Computed values

Formula & Symmetry & System & observed & Functional & Remark & Result \\
\hline
orthorhombic LiC & Immm & - & volume 11.99 Å³/atom (diffraction) & PBEsol & - & volume 11 Å³ per atom \\
Cu3Fe3SSe5 & P3m1 & +2% biaxial strain in the (0001) plane & - & rev-vdW-DF2 & - & D(E) averaged from about 0.4 eV below to about 0.4 eV above E$_F$ 0.746 states/eV per atom; near-E$_F$ spin polarization -25.40 %; maximum local spin moment 3.105 μB; energy difference ΔE with respect to the unstrained lattice 6.196 meV atom⁻¹; average in-plane normal stress (+ tensile, − compressive) 2.656 GPa \\
tetragonal Hf$_2$SrBaO$_6$ & P4/mmm & +2% uniaxial strain along [110] & - & PET-OMat-S (machine-learned potential) & doubtful: the cells may differ in a second way, such as a distortion that only some of them made, so their differences needn't come from the stated change & energy difference ΔE with respect to the unstrained lattice 3.955 meV atom⁻¹; tension-positive uniaxial stress 4.959 GPa \\
CuPt-ordered InGaAs2 & R3m & +1.2% biaxial strain in the (0001) plane & - & PET-OMat-S (machine-learned potential) & - & volume 27 Å³ per atom \\
monoclinic ordered Mg$_{0.25}$Zn$_{0.75}$O & Cc & - & - & r2SCAN & - & conduction-band effective mass 0.25 m0 \\
Ca3CoGe2O8 & C2/c & - & - & PBE+U & - & lattice parameter a 9.890 Å; cell parameter along the b axis 5.472 Å; unit-cell edge length c 13.44 Å; β (conventional cell) 90.20 deg \\
CuScSn2O6 & R3 & - & - & MACE-MPA-0 (machine-learned potential) & - & elastic stiffness constant C$_{44}$ 47.89 GPa; Poisson's ratio (Voigt–Reuss–Hill average) 0.313; polycrystalline longitudinal elastic wave velocity v$_l$ 5.920 km/s; transverse wave speed c$_T$ in a polycrystalline solid 3.089 km/s; θ$_D$^el 443.5 K \\
orthorhombic Li$_2$PNO$_2$ & Cmc2$_1$ & +3% biaxial strain in the (010) plane, other dimensions held & - & r2SCAN & - & lowest q = 0 optical phonon frequency ν$_{opt}$ (minus sign if imaginary) 192.7 1/cm; ε$_∞$ (isotropic average) 2.819; polarization-averaged long-wavelength refractive index 1.679 \\
Hg5S3Se2 & I-4m2 & - & - & r2SCAN & - & lowest q = 0 optical phonon frequency ν$_{opt}$ (minus sign if imaginary) 11.64 1/cm \\
K3Mn2F9 & P1 & - & - & PBE+U & - & maximum local spin moment 3.810 μB \\
hexagonal CrMoC$_2$ & P6$_3$/mmc & - & - & WC & doubtful: the average over energy may be far from the value at the Fermi level itself, and can even change the other way & D(E) averaged from about 0.2 eV below to about 0.2 eV above E$_F$ 0.311 states/eV per atom \\
AlIn3Sb4 & P-43m & - & - & PBE & - & volume 35 Å³ per atom \\
trigonal SnSi$_2$CGe$_2$ & P3m1 & - & - & LDA & - & calculated E$_g$ 0.0 eV \\
tetragonal Sn$_2$PbMg$_2$S$_5$ & I4/mmm & +2% biaxial strain in the (001) plane & - & PBE & - & volume 24 Å³ per atom \\
cubic ZrCu & Pm-3m & - & - & PBE & - & volume 18 Å³ per atom \\
W2Ir3Co3 & Amm2 & - & - & WC & - & magnetic moment 0.1 μB per atom \\
tetragonal In$_2$SbBi & P4mm & +2.25% biaxial strain in the (001) plane, other dimensions held & - & PBE+D3(BJ) & doubtful & D(E) averaged from about 0.4 eV below to about 0.4 eV above E$_F$ 0.333 states/eV per atom \\
tetragonal BiSr$_2$H & P4/mmm & - & - & HSE06 & doubtful: the step to a band edge, which was taken from another method's bands, may not hold here & calculated smallest direct gap 0.869 eV \\
monoclinic CoCdK$_2$F$_6$ & C2 & - & - & r2SCAN & - & maximum local spin moment 2.760 μB \\
rhombohedral ordered InSe$_{0.5}$S$_{0.5}$ & R3m & - & - & PBE+D3(BJ) & - & formation enthalpy -0.5 eV per atom \\
CdMg3S3Te & P3m1 & - & - & r2SCAN & - & volume 26 Å³ per atom \\
monoclinic FeLiP$_2$O$_7$ & P2$_1$ & -1.5% biaxial strain in the (001) plane & unstrained FeLiP2O7 (P21): volume 11.51 Å³/atom (diffraction) & PBEsol & - & volume 12 Å³ per atom \\
VTa2NbO8 & Cmmm & -1% biaxial strain in the (010) plane & - & PBEsol & - & volume 11 Å³ per atom \\
tetragonal Cr$_2$YCsO$_6$ & P4/mmm & - & - & HSE06 & - & magnetic moment 0.4 μB per atom \\
tetragonal ordered Mg$_{0.5}$Hg$_{0.5}$I$_2$ & P-4m2 & - & - & PBE0 & - & calculated E$_g$ 3.4 eV \\
CaB6 & Pm-3m & - & formation enthalpy -28.6 kcal/mol (298 K) & PBEsol & - & formation enthalpy -0.4 eV per atom \\
trigonal FeCo & P-3m1 & -0.5% biaxial strain in the (10-10) plane & unstrained FeCo (phase not stated): density 8.3 g/cm³ (Permendur, nominal 50% Co) & PBEsol & doubtful & unit-cell edge length c 7.820 Å; ρ 9.387 g/cc; mean nearest-neighbour (NN) spacing 2.392 Å; shortest Co–neighbor distance in the first coordination shell 2.419 Å; longest Co bond length in the first coordination shell 2.454 Å; lattice strain perpendicular to the (10-10) planes 0.258 % \\
delafossite AlAgO$_2$ & R-3m & - & - & PBE & - & lowest q = 0 optical phonon frequency ν$_{opt}$ (minus sign if imaginary) 98.01 1/cm; ε$_∞$ (isotropic average) 5.802; polarization-averaged long-wavelength refractive index 2.409; refractive index difference n$_e$ − n$_o$ -0.087 \\
trigonal Nb$_5$HfCN$_5$ & P3m1 & - & - & MACE-MPA-0 (machine-learned potential) & without LO-TO splitting & highest phonon wavenumber at q = 0 (without LO–TO splitting) 523 1/cm \\
monoclinic Sn$_2$VHfS$_8$ & C2/m & on the lattice of TiVSn2S8 & - & HSE06 & - & maximum local spin moment 0.964 μB \\
monoclinic SnMg$_2$SiN$_4$ & C2 & - & - & PBEsol & doubtful & reciprocal of the direction-averaged inverse hole effective mass 4.149 m0 \\
monoclinic ordered Ta$_{0.6}$Nb$_{0.4}$C & C2/m & +2.4% biaxial strain in the (010) plane & - & PBEsol & - & lattice parameter a 10.67 Å; cell parameter along the b axis 3.097 Å; unit-cell edge length c 7.881 Å; ρ 11.55 g/cc; mean nearest-neighbour (NN) spacing 2.227 Å; shortest Ta–neighbor distance in the first coordination shell 2.222 Å \\